Calculated properties

mBEEF run on tetragonal CNbV (I4̄2d, tetragonal) finished: density of states within about 0.4 eV of the Fermi level = 0.649 states/eV per atom
r²SCAN run on Rb3Ag2AuCl6 (C2/m) finished: volume = 42.4 Å³ per atom
PET-OMAD-S (machine-learned potential) run on cubic LiPbRhTi (F4̄3m, cubic), at 5 gigapascals finished: volume = 15.2 Å³ per atom
HSE run on orthorhombic SiTaZr (Imma, orthorhombic) finished: volume = 17.8 Å³ per atom
PET-OMAD-S+D3(BJ) (machine-learned potential) run on orthorhombic MoO₈W₃ (Pmm2, orthorhombic) finished: shear modulus (Hill average) = 56.83 GPa, Young's modulus (Hill average) = 143.3 GPa, highest zone-centre vibration of the computed cell = 706.2 cm⁻¹, Poisson's ratio (Hill average) = 0.261
r²SCAN run on antiperovskite AuCa₃N, ε_[001] = +1.2%, uniaxial finished: density of states within about 0.2 eV of the Fermi level = 0.502 states/eV per atom, energy relative to the unstrained cell = 1.057 meV/atom, uniaxial stress, positive in tension = 1.220 GPa
r²SCAN run on rhombohedral ditungsten nitride (R3̄m, rhombohedral), at 8 gigapascals finished: lowest optical phonon at the zone centre (negative if imaginary) = 97.32 cm⁻¹
GGA-PBEsol run on orthorhombic AgCaNi (Imma, orthorhombic) finished: lowest optical phonon at the zone centre (negative if imaginary) = 75.43 cm⁻¹, electron-phonon coupling constant λ = 0.170, electrons' mean free path at 300 K = 12.62 nm
GGA-PBEsol run on tetragonal CuPd₂ (I4/mmm, tetragonal) finished: volume = 13.5 Å³ per atom
HSE run on hexagonal N₂Ti₃Zn (P6₃/mmc, hexagonal) finished: density of states within about 0.4 eV of the Fermi level = 0.341 states/eV per atom
HSE run on SnSi3CGe3 (P3m1) finished: bulk modulus = 93 GPa
GGA-PBEsol run on SrPtZn (P63/mmc) finished: energy of formation = -0.65 eV per atom
PBEsol+DMFT run on HfCo2Au (P4/mmm) finished: largest lasting moment of a d shell in the paramagnet = 0.379 μB, largest instantaneous moment of a d shell = 1.442 μB, mass enhancement of the quasiparticles = 1.729
MVS run on trigonal BaCa₂O₂S₂Sr (P3m1, trigonal) finished: mean electron mass = 0.42 electron masses
mTASK run on half-Heusler MgNaP finished: calculated smallest direct gap = 4.051 eV
TPSSh run on zinc-blende ZnS (F-43m), +1.5% shear strain between [110] and [001] finished: calculated smallest direct gap = 3.028 eV [observed: unstrained ZnS (zincblende, F-43m): band gap 3.66 eV (300 K)]
GGA-PBEsol run on trigonal As₂LaNi₂Zn (P3̄m1, trigonal) finished: lowest optical phonon at the zone centre (negative if imaginary) = 94.63 cm⁻¹, resistivity from phonons at 300 K (in the basal plane) = 55.19 μΩ cm, resistivity from phonons at 300 K (along c) = 65.61 μΩ cm, electron-phonon coupling constant λ = 0.599, electrons' mean free path at 300 K = 3.471 nm
GFN1-xTB (tight binding) run on SiGe4C (P3m1), at 1.5 GPa finished: lowest optical phonon at the zone centre (negative if imaginary) = 45.79 cm⁻¹
r²SCAN run on CrNi4 (I4/m) finished: density of states within about 0.4 eV of the Fermi level = 1.281 states/eV per atom, highest zone-centre vibration of the computed cell = 292.3 cm⁻¹
HSE run on tetragonal LiMoTa₂ (P4/mmm, tetragonal) finished: lowest optical phonon at the zone centre (negative if imaginary) = 82.94 cm⁻¹
vdW-DF3-opt2 run on orthorhombic AgTeTl (Pnma, orthorhombic) (remark: doubtful: it includes the strain energy of another functional's geometry) finished: energy of formation = -0.18 eV per atom [observed: formation enthalpy -62.8 kJ/mol (298 K, EMF)]
GGA-PBEsol run on Ti6Mn3Tl2In (Cmmm) (remark: doubtful: it relaxed to a cell whose proportions differ from the given one's by over 8%) finished: longitudinal speed of sound in a polycrystal = 4.813 km/s, transverse speed of sound in a polycrystal = 2.440 km/s, elastic Debye temperature = 324.0 K
OFR2 run on cubic O₃RaTi (Pm3̄m, cubic) finished: energy of formation = -3.16 eV per atom
WC run on PbGeO4 (P21/c) finished: bulk modulus = 174 GPa
DFT-LDA run on monoclinic BiK₂S₂Se₂Y (P2/m, monoclinic) finished: calculated band gap = 1.96 eV
GGA-PBEsol run on tetragonal Ga₂ScZr₃ (P4̄m2, tetragonal) finished: resistivity at 300 K = 60.9 μΩ cm
r²SCAN run on orthorhombic CoFeMn₂ (Pmm2, orthorhombic), at 4 gigapascals (remark: without LO-TO splitting) finished: top optical phonon = 328 cm⁻¹
PET-OMat-S (machine-learned potential) run on rhombohedral Ba₄BrHN₂ (R3̄m, rhombohedral) finished: bulk modulus = 33 GPa
r²SCAN run on Pd2PtAl (P4/mmm) finished: resistivity from phonons at 300 K (in the basal plane) = 5.118 μΩ cm, resistivity from phonons at 300 K (along c) = 9.164 μΩ cm, electron-phonon coupling constant λ = 0.238, electrons' mean free path at 300 K = 15.14 nm
MACE-MPA-0 (machine-learned potential) run on CaAu3B (P-6m2) finished: energy of formation = -0.07 eV per atom
HSE run on monoclinic N₆PTaZn₄ (Cm, monoclinic) finished: calculated band gap = 3.64 eV
HSE run on monoclinic BaCaSe₄Sr₂ (P2/m, monoclinic), uniaxial strain ∥ [100]: -3%, transverse dimensions constant (remark: without LO-TO splitting) finished: top optical phonon = 192 cm⁻¹